First-principles data

Compound & Space group & System & Method & Remark & Result & expt. \\
\hline
NiRu$_2$Al$_3$ & P$\bar{3}$m1, No. 164 & - & r²SCAN & doubtful: it includes the strain energy of another functional's geometry & enthalpy of formation -0.79 eV per atom & - \\
CuAu-ordered In$_{0.5}$Ga$_{0.5}$Sb & - & - & r2SCANh & doubtful: it includes the strain energy of another functional's geometry & alloy formation enthalpy from the F$\bar{4}$3m parent compounds GaSb and InSb 18.11 meV per atom & - \\
rock-salt ZrC & Fm-3m & at 12 GPa & GGA-PBE & without LO-TO splitting & highest phonon wavenumber at q = 0 (without LO–TO splitting) 462 1/cm & ZrC (Fm-3m) at ambient pressure: zone-centre TO phonon = 13 THz, or 434 cm⁻¹ (zone-centre optical mode, TO and LO not distinguished) \\
α-gallium & - & - & GGA-PBE & - & density of states within about 0.2 eV of the Fermi energy 0.225 states/eV per atom; ⟨v$_F$⟩ 7.475 10⁵ m/s & - \\
β1-Cu3Al & Fm-3m & at 10 GPa & GGA-PBE & - & volume 11.8 Å³ per atom & - \\
fcc iridium & Fm$\bar{3}$m, No. 225 & external pressure of 5 GPa & optB88-vdW & - & volume 14.3 Å³ per atom & Ir (Fm-3m) at ambient pressure: volume = 14.15 Å³/atom (diffraction) \\
In2AlP2As & I-4m2 & - & PET-OMat-S (machine-learned potential) & - & lowest zone-center optical phonon frequency (negative if imaginary) 56.46 1/cm; lattice thermal conductivity at room temperature, averaged over x, y and z 17.62 W/m-K; lattice thermal conductivity κ$_⊥$ (normal to c) at room temperature 20.38 W/m-K; orientation-averaged phonon thermal conductivity at room temperature for isotopically pure material 17.64 W/m-K & - \\
NaMgAs & P4/nmm & -2% biaxial strain in the (001) plane & LDA & - & calculated minimum vertical band gap 1.130 eV & - \\
scandium arsenide (ScAs) & Fm$\bar{3}$m, No. 225 & cell parameters taken from ScS & GGA-PBEsol & - & mean NN distance 2.576 Å; avg. NN distance at the As site (6 neighbors) 2.576 Å & - \\
half-Heusler TaCoSn & - & - & GGA-PBEsol & - & m$_h$* (harmonic average over directions) 1.218 m₀; polycrystalline shear modulus in the Voigt-Reuss-Hill approximation 92.74 GPa; E$_{Hill}$ 237.8 GPa; elastic constant C$_{11}$ 332.8 GPa; elastic constant C$_{12}$ 106.5 GPa & - \\
Hf$_2$MoNbN$_4$ & I$\bar{4}$m2, No. 119 & - & GGA-PBEsol & without LO-TO splitting & highest phonon wavenumber at q = 0 (without LO–TO splitting) 579 1/cm & - \\
AlB3N4 & P-43m & - & GGA-PBEsol & - & lowest zone-center optical phonon frequency (negative if imaginary) 454.7 1/cm; lattice thermal conductivity at room temperature, averaged over x, y and z 136.1 W/m-K; orientation-averaged phonon thermal conductivity at room temperature for isotopically pure material 143.5 W/m-K & - \\
body-centered cubic niobium & - & - & GGA-PBEsol & - & volume 17.5 Å³ per atom & volume = 18.07 Å³/atom (diffraction) \\
YAlN$_2$ & P3m1, No. 156 & - & GGA-PBE & doubtful: it includes the strain energy of another functional's geometry & enthalpy of formation -1.19 eV per atom & - \\
antifluorite sodium oxide & - & uniaxial [001] strain of -3% & GGA-PBE & - & calculated minimum vertical band gap 2.052 eV & - \\
B2 PdCu & Pm$\bar{3}$m, No. 221 & +1.2% isotropic strain within the (001) plane & SevenNet-0 (machine-learned potential) & - & energy relative to the unstrained structure 0.102 meV per atom; average in-plane normal stress (+ tensile, − compressive) 0.111 GPa & - \\